DFT results

ZrTi3O8 in P2, neutral Ti interstitial, 24-atom cell by r²SCAN -> maximum atomic displacement in the host lattice 0.221 Å
ordered Ge0.5Si0.5O2 in Cmmm, orthorhombic, under -1.5% of biaxial strain in the (001) plane ({001} on the underlying tetragonal axes) by HSE06@PBE -> computed largest energy gap near the Fermi level 5.306 eV, computed ε(lowest unoccupied) − ε(highest occupied) 5.306 eV
TaNbCN in R3m, rhombohedral, (11-20) slab, 9.5 Å film by GGA-PBE -> nearest-neighbor distance averaged over all atoms 2.106 Å, separation of the film's two opposite outermost atomic planes 7.864 Å, smallest interatomic separation 2.041 Å
bct C in I4/mmm by DFT-LDA -> V/N 5.8 A^3/atom; vs lab value: C (Fd-3m): volume 5.67 Å³/atom (293 K, diffraction)